DFT results

Crystal; Space group; Case; measured; Method; Remark; Result
SnPtS₄; No. 115; -; -; mBEEF; -; calculated band gap 1.8 eV
ScAgNiGa; P-3m1; -; -; DFT-PBEsol; -; "density of states within about 0.2 eV of the Fermi level 0.536 states/eV per atom; energy relative to the P63mc structure 4.99 meV/atom"
Hf₂TlC; No. 194; -1.5% axial strain in the [0001] direction; -; HSE12s; -; density of states within about 0.2 eV of the Fermi level 0.183 states/eV per atom
Li₂V₂SeTe₃; No. 156; 4 GPa; -; CHGNet 0.3.0 (machine-learned potential); -; "shear modulus (Hill average) 16.75 GPa; Young's modulus (Hill average) 43.71 GPa; elastic constant C11 52.18 GPa; elastic constant C12 29.30 GPa; elastic constant C13 28.44 GPa; elastic constant C33 59.71 GPa"
Mn₆ZnSnN₂; No. 123; +3% axial strain in the [100] direction; -; hybrid DFT (HSE06); -; largest spin moment on one atom 3.929 μB
Fe2Mn; C2/m; -; -; hybrid DFT (HSE06); doubtful: it includes the strain energy of another functional's geometry; formation energy 0.8 eV per atom
Si7C5Ge2; R3m; at 1 GPa; -; GFN1-xTB (tight binding); -; density of states within about 0.4 eV of the Fermi level 0.291 states/eV per atom
SnO; Pnma; -; SnO (P4/nmm): volume = 17.48 Å³/atom (diffraction); DFT (LDA); doubtful: it relaxed to a cell whose proportions differ from the given one's by over 8%; volume 17 Å³ per atom